Computed values

At the PBE level, a neutral Se-on-Sb antisite (3-fold site) in CsSb$_{2}$Se$_{4}$ (P$\bar{1}$) (28 atoms per supercell, pure elements as reference) (remark: doubtful: it includes the strain energy of another functional's geometry) shows a defect formation energy of 1.40 eV.
At the r²SCAN+D3(BJ) level, a substitutional Te impurity at the Se site in SnSSe (P2/m) (on 1 of 8 sublattice sites) shows a substitution energy of 0.62 eV.
At the MS2 level, the (100) surface of PtCuAl4 (I422) (9.2 Å film) shows a density of states within about 0.2 eV of the Fermi level of 0.354 states/eV per atom.
In the lab, LiTaO3 (rhombohedral, R3c) shows a formation enthalpy of -1416 kJ/mol (powder, 298 K, oxide melt solution calorimetry with thermochemical cycle). At the MACE-MPA-0 (machine-learned potential) level, LiTaO$_{3}$ (C2/m) shows an energy of formation of -2.82 eV/atom.
At the r2SCAN level, Cs$_{4}$CdPb$_{3}$Br$_{12}$ (Im$\bar{3}$m) shows an energy of formation of -1.59 eV/atom.
According to optB88-vdW, Bi substituting for Se (next to 3 W) in WTaSe2Te2 (P3m1) (1 in 8) (remark: doubtful) has a density of states within about 0.4 eV of the Fermi level of 0.520 states/eV per atom.
According to PBE, neutral N at an interstitial site in hcp Al (supercell size: 36 atoms) has a density of states within about 0.4 eV of the Fermi level of 0.401 states/eV per atom.
At the PBE level, InHClF (Pmmm) shows a volume of 20.4 Å³/atom.
In experiments on HgTe (F-43m), the volume is 34.01 Å³/atom (diffraction). At the PBEsol level, HgTe (F$\bar{4}$3m) (remark: doubtful) shows a volume of 34.5 Å³/atom.
At the PBE level, a 2D form of MgFeClI$_{3}$ shows a net moment of 0.67 μB/atom.
At the r²SCAN+SOC level, a (101)-oriented RbAu$_{4}$In$_{2}$ surface (I4/mcm) (d$_{slab}$ = 15.1 Å) shows a density of states within about 0.2 eV of the Fermi level of 0.327 states/eV per atom.
According to PBEsol, ZnCd3O4 (Pm-3m) has an energy of formation of -1.07 eV/atom.